{"formula": "MgMn2V4O12", "sg": "C2, no. 5", "xc": "r2SCAN+U", "largest sphere-integrated spin magnetic moment [μ_B]": 4.19}
{"formula": "Sc2HfZrN4", "sg": "P2/m, no. 10", "xc": "DFT (r2SCAN)", "ε_1 at 633 nm": -5.0, "ε_2 at 633 nm": 0.96}
{"formula": "sulvanite Cu3NbSe4", "sg": "P-43m", "expt.": "smallest direct gap 2.45 eV (powder, optical absorption), band gap 2.14 eV (powder, optical absorption)", "xc": "hybrid DFT (HSE06)", "calculated minimum direct energy gap [eV]": 2.74, "calculated band gap in the presence of spin-orbit coupling [eV]": 2.18}
{"formula": "CsThTe2Br", "sg": "P21/m", "xc": "r2SCAN+rVV10", "effective electron mass in the b direction [m₀]": 0.39, "effective mass of electrons along the crystallographic c axis [m₀]": 1.1}